Calculated properties

* LiNi2O4 (No. 10): DFT (r2SCAN) volume 9 Å³ per atom
* manganese(II) chloride (No. 164): DFT (PBE) density 3.11 g/cm³, energy above competing phases 31 meV/atom, cohesive energy 3.34 eV/atom [experimental value: MnCl2 (R-3m): cohesive energy 3.5 eV per atom (heats of formation); MnCl2 (scacchite, R-3m): density 2.977 g/cm³ (298 K, specific gravity)]
* Cs4SeS3 (No. 25): DFT (r2SCAN) computed band gap 1.8 eV
* Li7TmPt2 (No. 166): DFT (r2SCAN) density 5.85 g/cm³, energy above competing phases 33 meV/atom, states at Fermi level 0.34 per eV per atom
* SrTaF7 (Cmcm): hybrid DFT (HSE06) computed least direct gap 7.25 eV
* beta-PbO (Pbcm): DFT (r2SCAN) formation energy -1.2 eV per atom [experimental value: formation enthalpy -217.3 kJ/mol, or -1.126 eV/atom (massicot (yellow), 298.15 K)]
* SrLaMgRuO6 (No. 11): DFT (r2SCAN) volume 12 Å³ per atom
* Cs2AgCuO2 (C2/m): DFT (r2SCAN) formation energy -1.0 eV per atom
* Mg2HgZnPo4 (I-4): r2SCAN+rVV10 bulk modulus 37 GPa
* CaCu2S2 (I41/amd), compare: structure: RPBE band gap in RPBE 1.81 eV
* Ba2LaBiO6 (R-3): hybrid DFT (HSE06) computed least direct gap 3.90 eV [experimental value: Ba2LaBiO6 (C2/m): band gap 1.6 eV (optical absorption)]
* Cs2KAs (No. 194): DFT (PBE) net magnetic moment 0.0 μB per atom